Calculated properties

We ran r2SCAN on EuBO3 (P21/c) and found that its formation enthalpy is -2.99 eV/atom.
We ran r2SCAN on namansilite (NaMnSi2O6) and found that its formation enthalpy is -2.67 eV/atom.
When 1T-GeI2 is calculated with r2SCAN, the electronic contribution to the dielectric constant from r2SCAN is 7.35.
In experiments on GaAlO3 (alloy, R-3c), the band gap is 6.45 eV (film, XPS energy-loss onset). We ran r2SCAN on GaAlO3 (R3c) and found that its computed band-gap energy is 4.81 eV.
When Sc6V21C26 (Fm-3m) is calculated with r2SCAN, the modulus of elasticity in shear is 192 GPa and the Young's modulus (Y) is 466 GPa.
When AgMgBeAlTe4 (P3m1) is calculated with HSE06, the computed band-gap energy is 0.69 eV.
When N at an interstitial site in YZrAl (I4/mmm) is calculated with r2SCAN, the interstitial nitrogen binding energy is 3.89 eV, the relaxation volume of one N interstitial is 6.6 Å^3 and the change in total cell magnetisation on addition of one nitrogen atom is 0.13 μ_B.
When CsHfW2Si6N12 (P-62m) is calculated with r2SCAN, the average volume per atom is 13.0 Å^3/atom.
When the Ir4B3H(101) surface (I4/mcm) is calculated with PBEsol (remark: perhaps lowered by a distortion), the surface energy per unit area is 0.58 J/m2.
We ran r2SCAN on Sc8Zr28AuC32SCl6 (P3m1) and found that its formation enthalpy is -1.14 eV/atom.
We ran r2SCAN on the (011) surface of NaSrSbO4 (P21/c) and found that its surface energy per unit area is 0.80 J/m2.
When hexagonal NiSb is calculated with r2SCAN, the signed spin polarisation of the current (majority +, minority −) is 0.00 %, the minimum plasma frequency over all directions is 6.26 eV, the largest principal plasma frequency is 6.56 eV, the resistivity × mean free path (ρλ) is 10.1 10⁻¹⁶ Ω m², the ρ × λ (best axis) is 9.9 10⁻¹⁶ Ω m² and the resistivity times electron mean free path along the axis where the product is largest is 10.4 10⁻¹⁶ Ω m².
We ran r2SCAN+rVV10 on Zr5Pt2Cu3In3Sn2 (C2) and found that its total magnetic moment per atom is 0.00 μ_B/atom.
We ran HSE06 on MgCd3TeS3 (P3m1) and found that its computed band-gap energy is 0.92 eV.
We ran r2SCAN on SrCoAl2 (Cmcm) and found that its formation enthalpy is -0.24 eV/atom.
When Mg2MnN2 (C2/m) is calculated with r2SCAN+rVV10, the average volume per atom is 11.7 Å^3/atom.
When the (110) surface of Ag3TaTe2Se2 (F-43m) is calculated with r2SCAN+rVV10, the surface energy per unit area is 0.37 J/m2.
We ran r2SCAN+rVV10 on the HgAsO3I(0001) surface (R-3) and found that its surface energy per unit area is 0.10 J/m2.
When tistarite (Ti2O3) is calculated with HSEsol, the total magnetic moment per atom is 0.00 μ_B/atom.
We ran r2SCAN on MoPt5Si (P4/mmm) and found that its average volume per atom is 15.4 Å^3/atom.
We ran HSE06 on CuAl2O3(OH) (P21/c) and found that its computed Eg^dir is 4.16 eV.
We ran r2SCAN on LaCuZn4 (P-6m2) and found that its computed band-gap energy is 0.00 eV.
We ran r2SCAN+rVV10 on the ordered Mg0.25Zn0.75Te(110) surface (P-43m) and found that its surface energy per unit area is 0.44 J/m2.
We ran r2SCAN on the (100) surface of PbPdO2 (Imma) (remark: on (100), nearest to O) and found that its activation barrier Ea for dissociative adsorption of H2(g) calculated with the r2SCAN functional is 0.68 eV, its DFT-r2SCAN reaction barrier for H2 dissociation from the adsorbed molecular precursor is 0.75 eV and its r2SCAN TS energy for H2 dissociation relative to the gas-phase molecule and clean surface is 0.68 eV.